Calculated properties

1. (11-20) ordered Ga₀.₂₅Al₀.₇₅As surface [P-3m1], 7.5 Å thick layer: GGA-PBEsol calculated band gap 0.00 eV; vs observed: bulk Ga0.25Al0.75As (alloy, F-43m): band gap = 2.0 eV (300 K, indirect, Schottky barrier photoresponse)
2. ordered BiSbS₁.₅Te₁.₅ [Cm]: HSE calculated band gap 0.35 eV
3. (001) orthorhombic NaTaO₃ surface [Pnma], 10.9 Å thick layer: HSE calculated band gap 4.41 eV; vs observed: bulk NaTaO3 (orthorhombic perovskite, Pnma): band gap = 4.0 eV
4. BiSbSeTe₂ [C2/m], free-standing 2D crystal, 3-layer-thick film: r2SCAN+rVV10 calculated band gap 0.44 eV
5. MgZnO2 [R-3m], (11-20) surface, 6.0 Å film: HSE06@PBE calculated band gap 2.79 eV; vs observed: Mg0.5Zn0.5O (alloy): band gap = 4.5 eV (film, metastable solid solution)
6. Ba₂SrSnHf₄O₁₂ [I4/mmm]: PW91 calculated band gap 3.47 eV
7. TiSnSe4 [Imma], (110) surface, 5.3 Å film: GGA-PBE calculated band gap 0.49 eV
8. Mg₃Cd₃Te₅S [P31m]: HSE06@PBE calculated band gap 1.99 eV
9. (101) theta-Al₂Cu surface [I4/mcm], 7.6 Å thick layer: PBE+D4 calculated band gap 0.00 eV; vs observed: bulk Al2Cu (Al2Cu type, I4/mcm): band gap = 0 eV (a metal, no gap)
10. (100) IrSbS surface [Pmn2₁], 3.8 Å thick layer: PBE0@PBE calculated band gap 1.40 eV
11. stishovite (SiO2) [P42/mnm]: RPBE calculated band gap 5.27 eV; vs observed: optical gap = 8.75 eV (single crystal, 290 K, optical absorption threshold)
12. ordered Sn₀.₅Ge₀.₅S₀.₅Se₁.₅ [Cm]: r2SCAN+D3(BJ) calculated band gap 0.38 eV
13. In6Te3SeS2, sheet: GGA-PBEsol calculated band gap 1.44 eV
14. (311) cubic SrF₂ surface [Fm-3m], 10.6 Å thick layer: HSE06@PBE calculated band gap 7.39 eV
15. (110) TiSnS₄ surface [Imma], 5.0 Å thick layer: HSE03 calculated band gap 1.38 eV
16. CuPt-ordered GaAlAs2 [R3m], (11-20) surface, 4.1 Å film: GGA-PBE calculated band gap 1.76 eV
17. rock-salt TiN [Fm-3m], (001) surface, 19.1 Å film: rev-vdW-DF2 calculated band gap 0.00 eV; vs observed: bulk TiN (rock-salt (B1), Fm-3m): band gap = 0 eV (a metal, no gap)
18. ordered Sn₀.₂₅Si₀.₅Ge₀.₂₅ [R3m]: MS2 calculated band gap 0.33 eV
19. ordered Cd₀.₅Hg₀.₅S [R3m]: PBE0@PBE calculated band gap 1.59 eV
20. In₄Ga₂Al₃Sb₃As₆ [Cm]: HSE calculated band gap 0.37 eV
21. ferroelectric LiTaO₃ [R3c]: HSE calculated band gap 5.32 eV; vs observed: band gap = 4.7 eV
22. (001) pyrite PtP₂ surface, 11.4 Å thick layer: HSE (remark: doubtful: the step to a band edge, which was taken from another method's bands, may not hold here) calculated band gap 0.51 eV
23. Mg₄CoNi [C222]: GGA-PBEsol calculated band gap 0.00 eV
24. beta-SiC: HSE06@PBE calculated band gap 2.26 eV; vs observed: band gap = 2.39 eV (3C)
25. (100) LiBeAs surface [P4/nmm], 3.7 Å thick layer: HSE calculated band gap 2.07 eV
26. PbGe5 [C2/m]: GGA-PBE calculated band gap 0.00 eV
27. tetradymite-type Sb₂SeTe₂ [R-3m]: PBEsol+D3(BJ) calculated band gap 0.00 eV; vs observed: band gap = 0.34 eV (296 K, optical transmission)
28. MnFe [Pm-3m]: LDA calculated band gap 0.00 eV
29. (100) Ti₂AlAs surface [Imm2], 6.9 Å thick layer: GGA-PBE calculated band gap 0.00 eV
30. Sb2S3 [P-3m1]: HSE06@PBE calculated band gap 0.73 eV; vs observed: Sb2S3 (orthorhombic, Pnma): band gap = 1.72 eV (298 K, direct)
31. (11-20) ordered In₀.₄Ga₀.₂Al₀.₄As surface [R3m], 4.1 Å thick layer: PBEsol+D3(BJ) calculated band gap 1.74 eV
32. ordered Ba₀.₅Sr₀.₅O [P4/mmm]: HSE06@PBE calculated band gap 3.82 eV